With r2SCAN, we obtain for TlPdSb2O8 (P-1) a density of 7.75 g cm⁻³, a signed distance to the hull of all other phases (positive above) of 42 meV per atom and a crystal binding energy relative to isolated atoms of 3.95 eV atom⁻¹. With HSE06, we obtain for indium hafnium niobium oxide (InHf2NbO8) (P1, triclinic) a computed band gap of 4.73 eV. Calculations on lead manganese niobium oxide (Pb2MnNbO6) (Cm, monoclinic) with r2SCAN+U yield a net spin moment of 0.00 Bohr magnetons per atom. Calculations on copper disulphide (Pnnm, orthorhombic) with r2SCAN+rVV10 yield a net spin moment of 0.00 Bohr magnetons per atom. In experiments on CaPtSi3 (I4mm), the band gap is 0 eV (a metal, no gap). Calculations on CaPtSi3 (I4mm) with r2SCAN yield a computed band gap of 0.00 eV. Calculations on lithium lanthanum germanide (LiLaGe) (P63/mmc, hexagonal) with r2SCAN yield a volume of 23.6 Å³/atom. With diffusion Monte Carlo on cohesion (with LDA's fixed nodes), we obtain for magnesium beryllium nitride (MgBe2N2) (P-3m1, trigonal) a diffusion Monte Carlo cohesive energy of 4.79 eV atom⁻¹. Calculations on Mn5As2Se2 (Pccm, orthorhombic) with r2SCAN yield a maximum local moment m_max of 4.06 Bohr magnetons, a spontaneous magnetization of 0.00 T and an energy change from FM to the most stable non-FM ordering of -440 meV per magnetic atom. With r2SCAN, we obtain for CeZr2GeO8 (I-42m) a formation energy of -3.23 eV atom⁻¹. Calculations on the Sc-Mn-Al compound ScMnAl (P4122, tetragonal) (double counting: fixed, kelvin: 600) with PBEsol+DMFT at 600 K with a fixed double counting, paramagnetic yield a DMFT gap in the paramagnetic phase of 0.0 eV, a mass enhancement m*/m from DFT+DMFT of 2.7, a DMFT electronic specific heat coefficient per formula unit of 17.1 mJ/(mol K²), a maximum persistent local moment μ_loc (one Cartesian component, paramagnetic DMFT) of 1.9 Bohr magnetons and a largest DMFT instantaneous local moment m_inst along the spin quantisation axis of 2.75 Bohr magnetons. With HSE06, we obtain for zirconium manganese nitride (Zr3MnN) (Cmcm, orthorhombic) a computed band gap of 0.00 eV. Calculations on Mg3Rb2SiAs4 (C222, orthorhombic) with r2SCAN yield a density of 3.49 g cm⁻³, a signed distance to the hull of all other phases (positive above) of -10 meV per atom and a crystal binding energy relative to isolated atoms of 2.98 eV atom⁻¹. With r2SCAN+U, we obtain for Ac2NiPdO6 (Fm-3m) a formation energy of -2.40 eV atom⁻¹. Calculations on caesium hexachlorotantalate (P42/mcm, tetragonal) with r2SCAN yield a net spin moment of 0.00 Bohr magnetons per atom. In experiments on K2BeS2O8 (phase not stated), the formation enthalpy is -2672.3 kJ/mol (298 K). With HSE06, we obtain for K2BeS2O8 (P1, triclinic) a formation energy of -1.89 eV atom⁻¹. With an optimally tuned hybrid (PBE-based, with a spin-orbit correction), we obtain for lithium yttrium scandium oxide (Li2YScO4) (P2/c, monoclinic) an offset of the lowest direct gap above the band gap, calculated with the optimally tuned hybrid of 0.00 eV. Calculations on CdI2-type cobaltous bromide (bands: r2scan) with constrained RPA (on r2SCAN's bands without spin) yield a U_cRPA (frontier d bands) of 4.4 eV, a Hund's exchange JH of the frontier d bands from constrained RPA of 0.55 eV, a frontier d-band interaction-to-bandwidth ratio U/W (cRPA) of 2.13 and an interionic electron-transfer cost normalised to the hopping-induced spread of the orbitals of 5.50. With HSE06, we obtain for NaBa2TcH6 (Fm-3m) a computed band gap of 2.14 eV. With HSE06, we obtain for barium magnesium telluride (BaMg2Te3) (Cmcm, orthorhombic) a computed Eg^dir of 2.29 eV. Calculations on Sr4GeAs4 (P-43n) with r2SCAN yield a net spin moment of 0.00 Bohr magnetons per atom. With HSE06, we obtain for sodium titanium oxide (Na2TiO3) (Cmc21, orthorhombic) a net spin moment of 0.00 Bohr magnetons per atom. With r2SCAN, we obtain for manganese vanadium oxide (MnV2O4) (Fd-3m, cubic) a formation energy of -2.47 eV atom⁻¹. With r2SCAN, we obtain for MnSr2SiF2 (P63/mmc, hexagonal) a maximum local moment m_max of 3.93 Bohr magnetons, a spontaneous magnetization of 0.00 T and an energy change from FM to the most stable non-FM ordering of -97 meV per magnetic atom. Calculations on Mn2K3Ge2O8 (C2, monoclinic) with PBE yield a net spin moment of 0.60 Bohr magnetons per atom.